Calculated properties

PET-MAD (a learned potential that was trained on r2SCAN), at its own relaxed structure and not DFT's run on zinc-blende ZnSe in F-43m finished: energy of formation = -0.9 eV/atom; vs experiment: formation enthalpy -163 kJ/mol (298 K)
optB86b-vdW run on γ-dinickel orthosilicate finished: bulk modulus = 212 GPa; vs experiment: bulk modulus 227 GPa (single crystal, single-crystal X-ray diffraction in a diamond cell)
PBE0 run on A15 SnV3 in #223 finished: theoretical band gap = 0.7 eV; vs experiment: band gap 0 eV (A15, a metal, no gap)
r2SCAN0 run on tetragonal Ca12Al14O33 (dodecacalcium hepta-aluminate) in #82 (remark: the highest polar mode's) finished: TO phonon at Γ = 956 cm⁻¹
PBEsol run on orthorhombic BaZnOS (barium zinc oxysulfide) in #63 finished: lattice constant a = 3.912 Å, lattice constant b = 12.755 Å, lattice constant c = 6.050 Å; vs experiment: a = 3.962, b = 12.854, c = 6.117 Å (240 K, diffraction, on the paper's own axes)
HSE06 run on tetragonal SeO2 (selenious anhydride) in #135 finished: energy of formation = -0.6 eV/atom; vs experiment: formation enthalpy -225.4 kJ/mol (298 K)
HSE06 with spin-orbit coupling run on cristobalite-type boron orthophosphate in #82, with r2SCAN cell and atomic positions finished: theoretical band gap = 9.5 eV
BLYP run on pyrochlore Y2Ti2O7 in Fd-3m finished: lattice constant a = 10.248 Å; vs experiment: a = 10.09 Å (pyrochlore, X-ray diffraction)
revPBE+D3 run on zinc-blende BP in F-43m finished: highest phonon at Γ with LO-TO splitting = 845 cm⁻¹, LO phonon at Γ = 845 cm⁻¹; vs experiment: zone-centre LO phonon 103.4 meV, or 834 cm⁻¹ (zincblende, 300 K, Raman)
optB88-vdW run on cubic KF (potassium fluoride) in #225 (remark: without LO-TO splitting) finished: top optical phonon = 197 cm-1; vs experiment: highest zone-centre phonon 185.8 cm⁻¹
r2SCANh run on alpha-pentatantalum trisilicide in #140 finished: energy of formation = -0.7 eV/atom; vs experiment: formation enthalpy -334.7 kJ/mol (298 K)
optB86b-vdW run on monoclinic EuKPSe4 in #11 finished: energy of formation = -1.0 eV/atom
PBE0 run on rutile magnesium difluoride in #136 finished: volume = 11 Å³/atom; vs experiment: volume 10.87 Å³/atom (diffraction)
BLYP run on monoclinic Ba2TiO4 (dibarium titanate) in #14 finished: volume = 19 Å³/atom; vs experiment: volume 17.61 Å³/atom (diffraction)
LDA run on orthorhombic BaMgF4 (barium magnesium tetrafluoride) in #36 finished: theoretical band gap = 7.2 eV; vs experiment: optical gap 9.5 eV (absorption onset from transmission and excitation spectra)
rVV10 run on rhombohedral NaBO2 (sodium metaborate) in #167 finished: lattice constant a = 11.934 Å, lattice constant c = 6.358 Å; vs experiment: a = 11.93, c = 6.46 Å